Computed values

Compound & Symmetry & Case & Theory & Result & experiment \\
\hline
monoclinic Li$_2$CO$_3$ & - & - & HSE06+D3 & volume per atom 9.3 Å3/atom & volume 9.88 Å³/atom (diffraction) \\
Y$_2$Ir$_2$In & Immm & - & DFT-r2SCAN & ΔH$_f$ -0.86 eV/atom & - \\
Nb & Im-3m & - & DFT-r2SCAN & K$_0$ 176 GPa & bulk modulus 171 GPa (bcc) \\
BaSrSeS & R3m & temperature: 300, carriers: electrons, doping: 19 & DFT-r2SCAN & electron DP constant 3.9 eV; electronic contribution to the dielectric constant as entered in AMSET 4.6; low-frequency dielectric constant used as input to AMSET 11.7; effective polar-mode energy E$_{po}$ 28 meV; longitudinal modulus used as AMSET input 81 GPa & - \\
AtO$_3$H & P2$_1$2$_1$2$_1$ & - & HSE06 with spin-orbit coupling & bandgap calculated using HSE06 with SOC 2.77 eV; spin splitting at the top of the valence band with the HSE06 hybrid functional 99 meV; HSE06 spin-splitting energy ΔE at the CBM 84 meV; Rashba parameter at the conduction band minimum (HSE06) 0.75 eV Å; HSE06 single-axis weight of the spin polarisation at the bottom of the conduction band 100 %; HSE06-calculated overall uniaxial share of spin polarisation at the conduction band edge 100 % & - \\
ThRhH$_6$ & R$\bar{3}$m & - & DFT-PBEsol & ΔH$_f$ -0.44 eV/atom & - \\
Bi$_2$InAlSe$_6$ & P3m1 & - & optB86b-vdW & volume per atom 27.4 Å3/atom & - \\
KCl$_3$ & P2$_1$ & - & r2SCAN+rVV10 & theoretical density 2.20 g/cm³; E$_{compound}$ − E$_{competing}$ phases 21 meV atom⁻¹; cohesive energy 2.48 eV/atom & - \\